At the PBE+U level, V2MnO3F3 (Pmn2_1, orthorhombic) shows an energy of formation of -2.7 eV per atom. According to rigid-ion Morse (force field), Sr2ZrTiO6 (P4/mmm, tetragonal) (pressure: 5 GPa) (remark: without LO-TO splitting) has a top optical phonon of 1000 cm⁻¹. At the PBEsol level, Al4PAs2Sb (Pmm2, orthorhombic) (lattice parameters set to Ga4PAs2Sb values) (remark: without LO-TO splitting) shows a top optical phonon of 414 cm⁻¹. At the GW (G0W0 from LDA) level, cubic CdF2 (biaxial ε∥ = +1.6%, (111) plane) shows a calculated smallest direct gap of 6.246 eV. When unstrained CdF2 (Fm-3m) is measured, the smallest direct gap is 8.7 eV. According to HSE06@PBE, WTeO6 (R-3) (+3% biaxial strain in the (0001) plane, other dimensions held) has a calculated smallest direct gap of 2.926 eV. At the PBE level, ScTaAl2 (Pmn2_1, orthorhombic) (remark: doubtful: it includes the strain energy of another functional's geometry) shows an energy of formation of -0.2 eV per atom. According to r2SCAN, La2CdMnO6 (R-3, rhombohedral) has a largest spin moment on one atom of 2.880 μB. According to LDA, CuInI4 (P-3m1, trigonal) has a volume of 31 Å³ per atom. At the PBE level, MgCu3O4 (P-43m, cubic) (pressure: 8 GPa) shows a lattice constant a of 4.478 Å, a density of 5.159 g/cm³, a mean distance to the nearest neighbour of 1.938 Å, a shortest distance from O to its first shell of neighbours of 1.936 Å, a longest distance from O to its first shell of neighbours of 1.947 Å and a change in volume of -5.307 %. According to CHGNet 0.3.0 (machine-learned potential), SnSi3Ge4 (Cm, monoclinic) (Cm ordering, 38% unlike pairs) has an energy relative to the Cm order with 33% unlike pairs of -0.931 meV/atom. According to PET-OMat-S (machine-learned potential), MgTe (Fm-3m) has a shear modulus (Hill average) of 31.80 GPa, a Young's modulus (Hill average) of 77.58 GPa, an elastic constant C11 of 92.63 GPa, an elastic constant C12 of 22.90 GPa, an elastic constant C44 of 29.91 GPa and a Poisson's ratio (Hill average) of 0.220. At the PET-MAD-S 1.6 (machine-learned potential) level, KBBF (KBe2BO3F2) (biaxial ε∥ = -1.5%, (0001) plane) shows an energy relative to the unstrained cell of 4.667 meV/atom and a mean in-plane stress, positive in tension of -4.229 GPa. According to MACE-MPA-0+D3(BJ) (machine-learned potential), BaSrTi2O6 (P4/mmm, tetragonal) (biaxial ε∥ = -1.5%, (110) plane) has an energy relative to the unstrained cell of 6.798 meV/atom and a mean in-plane stress, positive in tension of -5.988 GPa. According to PBEsol, Ni2GaSb (Pmn2_1, orthorhombic) (uniaxial [001] strain of -1.2%) has a volume of 15 Å³ per atom. According to GFN1-xTB (tight binding), Ge3Si5 (Cmm2, orthorhombic) has a lowest optical phonon at the zone centre (negative if imaginary) of 72.85 cm⁻¹. According to mBJ, Sc4GaAl3N8 (Pm, monoclinic) (uniaxial [100] strain of +2%) has a hole mass (harmonic mean over directions) of 0.447 m_e. According to LDA, Ag5CuSn2 (Pm) (-0.5% uniaxial strain along [001]) has a longest distance from Cu to its first shell of neighbours of 2.952 Å and a mean transverse strain of 0.217 %. According to revPBE, BaCaZr2O6 (Amm2, orthorhombic) has a calculated band gap of 3.4 eV. According to PBEsol, GaAlNAs (P3m1, trigonal) (biaxial ε∥ = -1.6%, (0001) plane) has a density of states within about 0.2 eV of the Fermi level of 0.148 states/eV per atom, an energy relative to the unstrained cell of 5.435 meV/atom and a mean in-plane stress, positive in tension of -3.459 GPa. At the LDA level, Nb3Mo3RhAl (Pmm2, orthorhombic) shows a volume of 16 Å³ per atom. According to AM05, ScInO3 (R3c, rhombohedral) (pressure: 9 GPa) has a mean electron mass of 0.40 electron masses. According to MACE-MPA-0 (machine-learned potential), Nb3TiC3Si (P3m1, trigonal) (remark: without LO-TO splitting) has a top optical phonon of 641 cm⁻¹. At the PBE+D3(BJ) level, CdI2-type VTe2 shows a lattice constant a of 3.576 Å, a lattice constant c of 6.360 Å, a density of 7.216 g/cm³ and a mean distance to the nearest neighbour of 2.676 Å. In experiments on it, a = 3.689, c = 6.405 Å (CdI2 type). At the PBE level, MoMnN (P2/c, monoclinic) shows a volume of 11 Å³ per atom.